DFT results

## Ni<sub>2</sub>C in I4/mcm, No. 140, at 8 GPa
HSE06 results
mean atomic volume: 8.4 Å³ per atom

## CuBiHfS<sub>4</sub> in Imma, No. 74
r²SCAN+rVV10 results
mean atomic volume: 21.8 Å³ per atom

## Ga4TeSeS2 in Cm, +1% biaxial strain in the (100) plane
HSE06+D3(BJ) results
lowest zone-centre optic mode frequency (negative when imaginary): 60.34 cm^-1

## ilmenite-type MgGeO<sub>3</sub> in R-3, No. 148
PBEsol results
polycrystalline shear modulus in the Voigt-Reuss-Hill approximation: 99.78 GPa
isotropic Young's modulus in the Voigt–Reuss–Hill (VRH) scheme: 252.2 GPa
elastic tensor component C<sub>11</sub>: 357.1 GPa
elastic tensor component C<sub>12</sub>: 138.1 GPa
elastic tensor component C<sub>13</sub>: 84.38 GPa
elastic tensor component C<sub>33</sub>: 291.7 GPa

## Cd2OS in P3m1, at 2 GPa
r2SCAN results
lowest zone-centre optic mode frequency (negative when imaginary): 37.41 cm^-1

## CrO<sub>2</sub> in Pa-3, No. 205
r2SCAN results
DOS within ~0.4 eV of E<sub>F</sub>: 0.225 states/eV per atom
spin polarization around the Fermi energy: 100 %
largest on-site spin moment: 2.172 μB

## RbCs2TeH in P4/mmm
PBEsol results
formation enthalpy: -0.69 eV atom⁻¹

## rock-salt SrO in Fm-3m, No. 225
PET-OMAD-S (machine-learned potential) results
remark: without LO-TO splitting
highest Γ-point phonon frequency: 196 cm^-1
experimental value: highest zone-centre phonon 227 cm⁻¹ (infrared dielectric response)

## Ba<sub>4</sub>N<sub>2</sub>FBr in R-3m, No. 166
PET-MAD-S 1.6 (machine-learned potential) results
compression modulus: 44 GPa

## RuGa<sub>2</sub> in Fddd, No. 70, at 3 GPa
HSE06 results
mean atomic volume: 13.7 Å³ per atom

## Cs<sub>2</sub>LiGaCl<sub>6</sub> in P-3m1, No. 164
PET-OMat-S (machine-learned potential) results
compression modulus: 11 GPa

## ScAsS in P4/nmm, No. 129
PET-OMat-S (machine-learned potential) results
lowest zone-centre optic mode frequency (negative when imaginary): 81.83 cm^-1

## Hf<sub>4</sub>GaSi in I422, No. 97
MS2 results
remark: doubtful: it includes the strain energy of another functional's geometry
formation enthalpy: -0.56 eV atom⁻¹

## CaCuO2 in P4/mmm, -1.5% uniaxial strain along [110]
PET-MAD-S 1.6 (machine-learned potential) results
remark: without LO-TO splitting
highest Γ-point phonon frequency: 619 cm^-1
experimental value: CaCuO2 (infinite-layer, P4/mmm): highest zone-centre phonon 573 cm⁻¹ (film, 300 K, infrared reflectivity)

## AgMn<sub>2</sub>InTe<sub>4</sub> in I-42m, No. 121, -0.75% biaxial strain in the (001) plane
MACE-MPA-0+D3(BJ) (machine-learned potential) results
remark: without LO-TO splitting
highest Γ-point phonon frequency: 184 cm^-1

## Sr₂AuN in R3̄m, no. 166
PBEsol results
remark: doubtful
conduction-band effective mass: 0.14 mₑ

## Y<sub>2</sub>LuInO in P4/mmm, No. 123, at 15 GPa
HSE06 results
remark: without LO-TO splitting
highest Γ-point phonon frequency: 507 cm^-1

## 2H-SiC in P63mc, -1.6% uniaxial strain along [1-100]
SCAN results
energy relative to the unstrained structure: 4.309 meV atom⁻¹
uniaxial tensile stress (negative in compression): -8.329 GPa

## LaYH4 in P4/nmm, 2 + 2 superlattice
vdW-DF-C09 results
DOS within ~0.4 eV of E<sub>F</sub>: 0.264 states/eV per atom

## YCO<sub>3</sub>F in P-62m, No. 189
r²SCAN+D3(BJ)-ATM results
ε<sub>∞</sub> (isotropic average): 3.074
direction-averaged n(0): 1.753
refractive index difference n<sub>e</sub> − n<sub>o</sub>: 0.110

## Nb<sub>4</sub>N<sub>2</sub>SnS in P-6m2, No. 187
HSE12+SOC results
DOS within ~0.2 eV of E<sub>F</sub>: 0.514 states/eV per atom

## Ti<sub>2</sub>Ir<sub>2</sub>BiSb in P-4m2, No. 115
PBEsol results
remark: doubtful
static k value: 27.9

## Au<sub>2</sub>CuZn<sub>4</sub> in R-3m, No. 166
r²SCAN+SOC results
mean atomic volume: 15.7 Å³ per atom

## ordered Mg<sub>0.75</sub>Cd<sub>0.25</sub>O in Pmmm, No. 47
WC+SOC results
theoretical VBM–CBM gap: 1.82 eV